| formula | symmetry | case | method | result | experimental value |
|---|---|---|---|---|---|
| β-cupric pyrophosphate | - | - | DFT (PBEsol) | a-axis length 6.970 angstrom; length of lattice vector b 8.126 angstrom; c 4.587 angstrom; mass density 4.105 g/cm^3; ⟨dNN⟩ 1.603 angstrom; conventional unit cell angle β 110.4 degrees | Cu2P2O7 (C2/c): density = 4.15 g/cm³ |
| BaSb2 | P21/m | +3% biaxial strain in the (001) plane | r2SCAN meta-GGA | a-axis length 5.375 angstrom; length of lattice vector b 4.543 angstrom; c 9.313 angstrom; mass density 5.680 g/cm^3; ⟨dNN⟩ 3.138 angstrom; smallest first-neighbour distance of antimony 2.922 angstrom | - |
| tetragonal ordered Hf₀.₂₅Zr₀.₂₅Ti₀.₅O₂ | I4̄, no. 82 | +2.4% biaxial strain in the (001) plane | DFT (PBE) | a-axis length 5.107 angstrom; c 10.34 angstrom; mass density 6.077 g/cm^3; ⟨dNN⟩ 1.931 angstrom; smallest first-neighbour distance of oxygen 1.875 angstrom; longest O–X distance (X = first-shell neighbor) 1.876 angstrom | - |
| stishovite (silicon dioxide) | - | -3.6% uniaxial strain along [110] | DFT (PBEsol) | a-axis length 4.114 angstrom; c 2.713 angstrom; mass density 4.348 g/cm^3; ⟨dNN⟩ 1.758 angstrom; smallest first-neighbour distance of silicon 1.741 angstrom; longest Si–X distance (X = first-shell neighbor) 1.802 angstrom | SiO2 (stishovite, P42/mnm): density = 4.29 g/cm³ (quenched, zero pressure); unstrained SiO2 (stishovite, P42/mnm): a = 4.18 Å (296 K, X-ray diffraction) |
| tetragonal ordered Ba₀.₅Sr₀.₅ZrO₃ | P4/mmm, no. 123 | - | DFT (PBE) | a-axis length 4.205 angstrom; c 8.410 angstrom; mass density 5.621 g/cm^3; ⟨dNN⟩ 2.267 angstrom | - |
| orthorhombic Ba₂O₆SnTi | Pmm2, no. 25 | +0.75% biaxial strain in the (001) plane | DFT (PBE) | a-axis length 4.129 angstrom; length of lattice vector b 8.201 angstrom; c 4.152 angstrom; mass density 6.345 g/cm^3; ⟨dNN⟩ 2.153 angstrom; smallest first-neighbour distance of titanium 1.817 angstrom | - |
| tetragonal palladium monoxide | P4₂/mmc, no. 131 | - | r2SCAN meta-GGA | a-axis length 3.055 angstrom; c 5.372 angstrom; mass density 8.106 g/cm^3; ⟨dNN⟩ 2.034 angstrom; shortest distance between palladium and a neighbouring atom 2.034 angstrom | a = 3.03, c = 5.32 Å (PtS type), density = 8.3 g/cm³ |
| trigonal CGePbSn | P3m1, no. 156 | at 1 GPa | rev-vdW-DF2 | a-axis length 3.610 angstrom; c 16.05 angstrom; mass density 7.527 g/cm^3; ⟨dNN⟩ 2.448 angstrom; smallest first-neighbour distance of carbon 2.148 angstrom; longest C–X distance (X = first-shell neighbor) 2.273 angstrom | - |
| AlOCl | Pmmn | - | PBE+D3(BJ) | a-axis length 3.149 angstrom; length of lattice vector b 3.635 angstrom; c 7.825 angstrom; mass density 2.908 g/cm^3; ⟨dNN⟩ 2.013 angstrom | a = 3.61, b = 3.62, c = 7.67 Å (diffraction, on the paper's own axes), density = 2.6 g/cm³ (powder, X-ray density, X-ray diffraction) |
| Ti5Ni15B | P4/mmm | - | DFT (PBE) | a-axis length 3.694 angstrom; c 17.89 angstrom | - |
| α-sodium metaaluminate | - | +1.2% biaxial strain in the (0001) plane | DFT (PBE) | a-axis length 2.935 angstrom; c 16.02 angstrom; mass density 3.417 g/cm^3; ⟨dNN⟩ 2.071 angstrom; smallest first-neighbour distance of oxygen 1.970 angstrom; longest O–X distance (X = first-shell neighbor) 1.970 angstrom | NaAlO2 (α-NaFeO2 type, R-3m): density = 3.61 g/cm³ (high-pressure form, synthesised at 110 kbar and 900 C); unstrained NaAlO2 (α-NaFeO2 type, R-3m): a = 2.868, c = 15.88 Å |
| NiAs2 | C2/c | - | DFT-LDA | a-axis length 6.538 angstrom; length of lattice vector b 5.871 angstrom; c 5.881 angstrom; mass density 6.952 g/cm^3; ⟨dNN⟩ 2.263 angstrom; conventional unit cell angle β 118.0 degrees | NiAs2 (rammelsbergite, Pnnm): density = 7.1 g/cm³ (specific gravity of natural mineral, ±0.1) |
| rhombohedral ordered Ge₀.₂Si₀.₈ | R3m, no. 160 | +1.5% uniaxial strain along [11-20] | DFT (PBEsol) | a-axis length 3.875 angstrom; c 47.25 angstrom; mass density 2.971 g/cm^3; ⟨dNN⟩ 2.359 angstrom; smallest first-neighbour distance of silicon 2.347 angstrom; longest Si–X distance (X = first-shell neighbor) 2.402 angstrom | - |
| tetragonal Co₃Fe₂Ni₃ | P4mm, no. 99 | +1% uniaxial strain along [001] | DFT (PBEsol) | a-axis length 3.474 angstrom; c 7.030 angstrom; mass density 9.094 g/cm^3; ⟨dNN⟩ 2.454 angstrom; smallest first-neighbour distance of iron 2.450 angstrom; longest Fe–X distance (X = first-shell neighbor) 2.491 angstrom | - |
| rhombohedral N₂NaNb | R3̄m, no. 166 | +2% uniaxial strain along [1-100] | r2SCAN meta-GGA | a-axis length 3.169 angstrom; c 16.80 angstrom; mass density 4.966 g/cm^3; ⟨dNN⟩ 2.205 angstrom; smallest first-neighbour distance of nitrogen 2.109 angstrom; longest N–X distance (X = first-shell neighbor) 2.134 angstrom | unstrained N2NaNb (R-3m): a = 3.144, c = 16.942 Å (single crystal, single-crystal diffraction) |
| monoclinic ordered NiSi₀.₂₅Ge₀.₇₅ | Pm, no. 6 | -1.5% biaxial strain in the (010) plane | DFT (PBEsol) | a-axis length 5.200 angstrom; length of lattice vector b 3.474 angstrom; c 5.609 angstrom; mass density 7.878 g/cm^3; ⟨dNN⟩ 2.302 angstrom; smallest first-neighbour distance of silicon 2.254 angstrom | - |
| trigonal CoCu₂Ni₄Pt | P3m1, no. 156 | at 7.5 GPa | DFT (PBEsol) | a-axis length 2.523 angstrom; c 32.24 angstrom; mass density 11.51 g/cm^3; ⟨dNN⟩ 2.430 angstrom; smallest first-neighbour distance of nickel 2.382 angstrom; longest Ni–X distance (X = first-shell neighbor) 2.627 angstrom | - |
| orthorhombic tantalum(V) oxide | Pmmn, no. 59 | -1% uniaxial strain along [001] | DFT (PBE) | a-axis length 3.874 angstrom; length of lattice vector b 13.15 angstrom; c 3.866 angstrom; mass density 7.451 g/cm^3; ⟨dNN⟩ 1.946 angstrom; smallest first-neighbour distance of tantalum 1.916 angstrom | unstrained Ta2O5 (orthorhombic): density = 8.02 g/cm³ (theoretical density) |
| tetragonal ClNNi₂ | P4̄m2, no. 115 | - | DFT (PBEsol) | a-axis length 2.924 angstrom; c 5.813 angstrom; mass density 5.574 g/cm^3; ⟨dNN⟩ 1.959 angstrom | - |
| rhombohedral ordered ScAl₀.₅Ga₀.₅O₃ | R3, no. 146 | +1.2% biaxial strain in the (0001) plane | DFT (PBEsol) | a-axis length 5.179 angstrom; c 13.34 angstrom; mass density 4.545 g/cm^3; ⟨dNN⟩ 1.950 angstrom; smallest first-neighbour distance of gallium 1.947 angstrom; longest Ga–X distance (X = first-shell neighbor) 2.102 angstrom | - |
| cubic In₃Y | Pm3̄m, no. 221 | at 10 GPa | DFT (PBEsol) | a-axis length 4.378 angstrom; mass density 8.574 g/cm^3; ⟨dNN⟩ 3.096 angstrom; ⟨d⟩ from the In site to its 12 NNs 3.096 angstrom | In3Y (Pm-3m) at ambient pressure: a = 4.592 Å (experimental value quoted from Havinga et al. 1970) |
| HoNi3Ge7 | R-3c | - | DFT (PBE) | a-axis length 7.863 angstrom; c 19.97 angstrom | - |
| PdCr2RuP4 | P-3m1 | +1.2% biaxial strain in the (0001) plane | DFT (PBE) | a-axis length 3.386 angstrom; c 11.19 angstrom; mass density 6.507 g/cm^3; ⟨dNN⟩ 2.368 angstrom; smallest first-neighbour distance of phosphorus 2.317 angstrom; longest P–X distance (X = first-shell neighbor) 2.578 angstrom | - |
| rhombohedral ordered RuGe₀.₇₅Si₀.₂₅ | R3, no. 146 | +2% biaxial strain in the (0001) plane | r2SCAN meta-GGA | a-axis length 6.985 angstrom; c 8.190 angstrom; mass density 9.359 g/cm^3; ⟨dNN⟩ 2.424 angstrom; smallest first-neighbour distance of ruthenium 2.383 angstrom; longest Ru–X distance (X = first-shell neighbor) 3.025 angstrom | - |